DFT results

V3Re2Os2Al (#166) / r2SCAN meta-GGA / G-modulus 159 GPa / elastic modulus 405 GPa
GeReO4 (#13) / r2SCAN meta-GGA / largest atomic magnetic moment 0.65 μB / saturation magnetization 0.00 T / energetic preference for ferromagnetism over the lowest-lying alternative ordering -127 meV per magnetic atom
NaScTi2O6 (#26) / HSE06 hybrid DFT / calculated bandgap energy 4.4 eV
EuPaO4 (#141) / r2SCAN meta-GGA / average volume per atom 13 A^3/atom
scheelite-type YTaO4 / DFT (PBE) / formation enthalpy -3.2 eV per atom [measured: YTaO4 (M' monoclinic, P2/c): formation enthalpy = -2067 kJ/mol (powder, 298 K, oxide melt solution calorimetry with literature oxide enthalpies)]
MnMo2O7 (#148) / r²SCAN+U / average volume per atom 20 A^3/atom
LiMn2F6 (#102) / r²SCAN+U / current spin polarization P (maximized over direction) 0.0 % / maximum altermagnetic spin splitting 0.00 eV / avg. altermagnetic splitting ΔE_avg 0.000 eV / stabilization energy of the best altermagnetic state over the best non-altermagnetic state -22.7 meV per magnetic atom
NiP2O6 (#162) / r²SCAN+U / largest atomic magnetic moment 1.75 μB / saturation magnetization 0.00 T / energetic preference for ferromagnetism over the lowest-lying alternative ordering -8 meV per magnetic atom
HgTa2O6 (#155) / r2SCAN meta-GGA / formation enthalpy -2.5 eV per atom
LiSrSb (#194) / r2SCAN meta-GGA / high-frequency dielectric constant ε_∞ (r2SCAN) 8.39
rock-salt SrO / HSE06 hybrid DFT / net magnetic moment μ 0.0 μB/atom
Mn2HfMoO6 (#146) / r²SCAN+U / net magnetic moment μ 0.2 μB/atom